Simulation summary

optB86b-vdW gives germanium(II) sulfide (space group P63mc, hexagonal) a net magnetic moment μ of 0.00 μB per atom.
r²SCAN gives Cu24Al7Sb (space group Imm2, orthorhombic) a bulk modulus B of 147 GPa.
a Pourbaix diagram (r²SCAN, with tabulated energies of ions and oxides) gives HfAl2 (space group Fd-3m, cubic) (pH: 7) an energy above the Pourbaix hull at pH = 7 and E = 1.23 V of 8.75 eV atom⁻¹, a dissolved plus gaseous atom fraction on an O- and H-free basis (pH = 7, E = 1.23 V) of 0.00 % and a volume of oxygen-bearing solid decomposition products relative to the original volume at 1.23 V and pH 7 of 2.5.
r²SCAN+rVV10 gives CuMg2GaTe4 (space group I-42m, tetragonal) a crystallographic density Dx of 4.78 g cm⁻³, a decomposition energy (negative if stable) of 41 meV atom⁻¹ and a cohesive energy per atom of 3.24 eV atom⁻¹.
r²SCAN predicts that Mn2ZnN (space group Cmcm) has a modulus of elasticity in shear of 76 GPa and a modulus of elasticity in tension of 184 GPa.
a learned potential, harmonic, on a structure that the potential relaxed and DFT didn't predicts that Li5Ta24Se49 (space group P3m1) has a MLIP-predicted lowest ω_opt(Γ) (< 0 if imaginary) of -20 cm⁻¹, a maximum phonon frequency at Γ from a machine-learned interatomic potential (no NAC) of 359 cm⁻¹, a lowest phonon frequency at cell-doubling wavevectors from a machine-learning potential (negative if imaginary) of -20 cm⁻¹, an imaginary soft-mode frequency from an ML potential (most negative value, 0 if none) of -20 cm⁻¹ and a highest phonon wavenumber calculated with a machine-learning force field of 360 cm⁻¹.
r²SCAN gives Sr6Mn2Fe2O13 (space group Cmmm, orthorhombic) an E_form of -2.62 eV atom⁻¹.
r²SCAN+rVV10 gives inverse perovskite Ba3SiO a modulus of elasticity in shear of 14 GPa and a modulus of elasticity in tension of 37 GPa.